[OFR2] CdMoHf2 (P4/mmm): density of states within about 0.2 eV of the Fermi level = 0.737 states/eV per atom, mean Fermi velocity = 3.815 10⁵ m/s
[DFT-LDA] Cu2Ni2NbTi (P-3m1): density of states within about 0.2 eV of the Fermi level = 0.977 states/eV per atom
[vdW-DF-C09] NiCoPt2Ge2 (P-4m2): density of states within about 0.2 eV of the Fermi level = 0.453 states/eV per atom
[DFT-LDA] ZrTe2 (R-3m): density of states within about 0.2 eV of the Fermi level = 0.335 states/eV per atom, mean Fermi velocity = 5.737 10⁵ m/s, shear modulus (Hill average) = 14.04 GPa, Young's modulus (Hill average) = 36.80 GPa, elastic constant C11 = 74.69 GPa, elastic constant C12 = 17.78 GPa
[LAK] Ti5CrSn2O (Cm): density of states within about 0.2 eV of the Fermi level = 0.734 states/eV per atom
[HSE] Ga2Ir3Ta (P4/mmm), under an applied pressure of 5 GPa: density of states within about 0.2 eV of the Fermi level = 0.217 states/eV per atom, shear modulus (Hill average) = 133.1 GPa, Young's modulus (Hill average) = 347.5 GPa, elastic constant C12 = 187.3 GPa, elastic constant C13 = 212.9 GPa, elastic constant C33 = 452.1 GPa
[rMGGAC] PtCo7 (Fm-3m), (001)-plane biaxial strain: +3% (remark: doubtful: the cells may be in different spin or electronic states, so their differences needn't come from the stated change): density of states within about 0.2 eV of the Fermi level = 0.522 states/eV per atom, spin polarisation near the Fermi level = -51.48 %, largest spin moment on one atom = 2.029 μB
[DFT-LDA] Cu3AgCo3 (Imm2): density of states within about 0.2 eV of the Fermi level = 0.941 states/eV per atom, spin polarisation near the Fermi level = -62.78 %, largest spin moment on one atom = 1.467 μB
[r²SCAN] Co2ZrY (P4/mmm): density of states within about 0.2 eV of the Fermi level = 0.452 states/eV per atom, mean Fermi velocity = 5.253 10⁵ m/s, spin polarisation near the Fermi level = 44.58 %, largest spin moment on one atom = 1.342 μB, shear modulus (Hill average) = 62.10 GPa, Young's modulus (Hill average) = 155.3 GPa
[LAK] LiAgSc2 (Cmcm), in the Sc2AgZn lattice: density of states within about 0.2 eV of the Fermi level = 0.852 states/eV per atom
[HSEsol] Ni5Ir (P-62m), under an applied pressure of 16 GPa (remark: doubtful: the cell isn't fully relaxed): density of states within about 0.2 eV of the Fermi level = 0.426 states/eV per atom, spin polarisation near the Fermi level = -49.54 %, largest spin moment on one atom = 0.944 μB
[r²SCAN+SOC] L21 SnRu2Zr: density of states within about 0.2 eV of the Fermi level = 0.094 states/eV per atom
[HSE] Ag3Pt2Sc2Hf (Amm2), under an applied pressure of 20 GPa: density of states within about 0.2 eV of the Fermi level = 0.417 states/eV per atom
[r²SCAN] WNi8 (I4/mmm), +2.4% uniaxial strain along [100], other dimensions held: density of states within about 0.2 eV of the Fermi level = 1.207 states/eV per atom, energy relative to the unstrained cell = 7.494 meV/atom, uniaxial stress, positive in tension = 8.671 GPa
[HSE] NiCoZr2 (Amm2): density of states within about 0.2 eV of the Fermi level = 0.611 states/eV per atom, mean Fermi velocity = 4.744 10⁵ m/s
[GGA-PBEsol] L10 FeNi, +3.38% [100]/[001] shear strain: density of states within about 0.2 eV of the Fermi level = 0.648 states/eV per atom, mean Fermi velocity = 4.482 10⁵ m/s, spin polarisation near the Fermi level = -31.36 %, largest spin moment on one atom = 2.531 μB, energy relative to the unstrained cell = 5.645 meV/atom, shear stress = 4.926 GPa; vs experimental value: unstrained FeNi (alloy, Fm-3m): ordered moment = 2.6 μB (for Fe, neutron diffuse scattering)
[GGA-PBEsol] LaCoAlGa (Cmc21), on the lattice of YCoAlGa: density of states within about 0.2 eV of the Fermi level = 0.529 states/eV per atom
[HSE] ZnHg2Te3 (P-3m1): density of states within about 0.2 eV of the Fermi level = 0.446 states/eV per atom
[v2-sregTM] Ti5Si (R32): density of states within about 0.2 eV of the Fermi level = 0.892 states/eV per atom
[r²SCAN] PtLaGe2Si (I4mm): density of states within about 0.2 eV of the Fermi level = 0.249 states/eV per atom
[WC] FeCoNi2 (I4/mmm): density of states within about 0.2 eV of the Fermi level = 0.659 states/eV per atom, mean Fermi velocity = 3.454 10⁵ m/s, spin polarisation near the Fermi level = -53.33 %, largest spin moment on one atom = 2.782 μB
[GGA-PBEsol] CoTe (I4/m): density of states within about 0.2 eV of the Fermi level = 0.822 states/eV per atom
[GGA-PBEsol] In4N2PSb (Amm2): density of states within about 0.2 eV of the Fermi level = 0.183 states/eV per atom
[GAM] AuNi2La2 (Cmmm): density of states within about 0.2 eV of the Fermi level = 0.883 states/eV per atom
[r²SCAN] HfTiCu3 (P4mm): density of states within about 0.2 eV of the Fermi level = 0.350 states/eV per atom, spin polarisation near the Fermi level = -7.81 %, largest spin moment on one atom = 0.341 μB
[r²SCAN+rVV10] Sn2WSe6 (P-6m2), in the WMo2Se6 lattice: density of states within about 0.2 eV of the Fermi level = 0.195 states/eV per atom
[HSE] Fe5Hf (F-43m), (001)-plane biaxial strain: +1%: density of states within about 0.2 eV of the Fermi level = 0.192 states/eV per atom, spin polarisation near the Fermi level = 44.21 %, largest spin moment on one atom = 3.144 μB
[HSE03] Ga6CoLa (P4/mmm): density of states within about 0.2 eV of the Fermi level = 0.317 states/eV per atom
[mTASK] SrCa4Ag5 (P4/mmm), +1% biaxial strain in the (001) plane, other dimensions held (remark: doubtful): density of states within about 0.2 eV of the Fermi level = 0.622 states/eV per atom
[r²SCAN+SOC] MoTiTa2Si4 (Pmm2), uniaxial [010] strain of +1%, laterally clamped: density of states within about 0.2 eV of the Fermi level = 0.402 states/eV per atom, energy relative to the unstrained cell = 1.708 meV/atom, uniaxial stress, positive in tension = 3.497 GPa
[AM05+SOC] Ni2PtCu5 (I4/mmm): density of states within about 0.2 eV of the Fermi level = 0.824 states/eV per atom
[HISS] Cu4W (I4/m): density of states within about 0.2 eV of the Fermi level = 0.400 states/eV per atom